[optB88-vdW] nickel (Ni): net magnetic moment = 0.61 μB/atom; vs lab value: saturation moment per atom = 0.604 μB (fcc)
[revPBE] Mn2Ir3Cu3 [P-4m2], at 15 gigapascals: net magnetic moment = 0.79 μB/atom
[WC] CoFe [Pm-3m], +2% uniaxial strain along [111]: net magnetic moment = 2.22 μB/atom; vs lab value: unstrained CoFe (CsCl type (B2), Pm-3m): saturation moment per atom = 2.35 μB (atomically ordered)
[DFT-r2SCAN] Li3CrFe4O8 [C2/m]: net magnetic moment = 0.13 μB/atom
[PBE+U] RbK2FeF5 [P4/mbm]: net magnetic moment = 0.44 μB/atom
[DFT-PBE] LaCr12C6 [R-3m]: net magnetic moment = 0.00 μB/atom
[DFT-PBEsol] L21 FeCo2In, at 6 gigapascals: net magnetic moment = 1.26 μB/atom
[DFT (LDA)] vanadium ditelluride (VTe2), free-standing 2D crystal: net magnetic moment = 0.24 μB/atom
[DFT-r2SCAN] MnFeCo2Pt2Ni2 [P4/mmm] (remark: doubtful: it relaxed to a cell whose proportions differ from the given one's by over 8%): net magnetic moment = 1.62 μB/atom
[DFT-PBE] Fe6Co [C2/m]: net magnetic moment = 2.32 μB/atom
[DFT-PBEsol] iron phosphorus trisulfide (FePS3), free-standing 2D crystal: net magnetic moment = 0.72 μB/atom
[DFT-PBEsol] CrGaF5 [Immm], +1.5% (010) biaxial strain: net magnetic moment = 0.57 μB/atom
[DFT-PBEsol] Sr2TiFeO6 [Fm-3m], ε = +3% along [110], all other strain components zero (remark: doubtful): net magnetic moment = 0.20 μB/atom
[vdW-DF-cx] FeCrGe [P63/mmc]: net magnetic moment = 1.36 μB/atom
[LDA+U] TiVO4 [Pnc2], -3.6% (100) biaxial strain: net magnetic moment = 0.17 μB/atom
[vdW-DF-cx] Fe2Pt2PdNi3 [Pmm2], ε = -4.5% along [001], all other strain components zero: net magnetic moment = 1.12 μB/atom
[DFT-r2SCAN] AgCdNiF6 [P-31c]: net magnetic moment = 0.33 μB/atom
[WC] WRu2Co [P4/mmm], in the TaRu2Co lattice: net magnetic moment = 0.00 μB/atom
[DFT-PBE] Co3Cu3Al2 [R-3m], on the lattice of Ru3Cu3Al2: net magnetic moment = 0.56 μB/atom
[DFT-PBE] NiPdMn2Co4O8 [C2/m] (remark: doubtful): net magnetic moment = 0.50 μB/atom
[r²SCANh+D4] protactinium tetrachloride (PaCl4) [I41/amd]: net magnetic moment = 0.20 μB/atom
[DFT (LDA)] HfPtVTe6 [P3m1]: net magnetic moment = 0.16 μB/atom
[DFT-PBE] Mg3CuCl8, free-standing 2D crystal, biaxial strain ε∥ = +1.6%: net magnetic moment = 0.08 μB/atom
[DFT-PBEsol] MnFe2Pt3Ni6 [Pmm2]: net magnetic moment = 1.18 μB/atom
[DFT-PBEsol] SnVGe2 [P-4m2]: net magnetic moment = 0.22 μB/atom
[DFT-PBEsol] lithium nickel oxide (LiNiO2) [C2/m], at 10 gigapascals: net magnetic moment = 0.25 μB/atom
[DFT-PBEsol] CaCoO2 [P4/mmm]: net magnetic moment = 0.50 μB/atom
[DFT-r2SCAN] PdNi [P-6m2]: net magnetic moment = 0.55 μB/atom
[DFT-PBEsol] double perovskite Ba2CoWO6, +0.75% (001) biaxial strain: net magnetic moment = 0.30 μB/atom; vs lab value: unstrained Ba2CoWO6 (Fm-3m): saturation moment per atom = 0.21 μB (in a saturating field, 1.6 K, pulsed-field magnetization)
[SCAN] TaVO4 [Pmmm]: net magnetic moment = 0.31 μB/atom
[r²SCAN+rVV10] MoVS2Se2 [P-6m2]: net magnetic moment = 0.17 μB/atom
[DFT-PBEsol] FePtNi2 [Pmma], uniaxial [100] strain of -2.4%: net magnetic moment = 1.16 μB/atom